Computed values

RaS₂ (No. 15) (under biaxial strain of -0.8% in the (001) plane) was studied in DFT (PBEsol), where its atomic volume equals 30 A^3/atom. Ba₃O₉PbZr₂ (No. 164) was studied in DFT (PBEsol), where its atomic volume equals 15 A^3/atom. Within DFT (PBEsol), AgC₂Rb (No. 123) is found to have an atomic volume of 26 A^3/atom. perovskite AlCTi₃ (uniaxial strain ε = +0.75% along [110]) was studied in hybrid DFT (HSE06), where its atomic volume equals 14 A^3/atom. Within hybrid DFT (HSE06), CaNbB4 (P6/mmm) is found to have an atomic volume of 10 A^3/atom. Within CHGNet 0.3.0 (machine-learned potential), Al₄AsS₃ (No. 139) is found to have an atomic volume of 19 A^3/atom. Within AM05, LaCuZnGe2 (I-4m2) is found to have an atomic volume of 18 A^3/atom. Within r2SCAN+rVV10, MoP (P-6m2) is found to have an atomic volume of 14 A^3/atom. In the lab, it shows a volume of 14.35 Å³/atom (diffraction).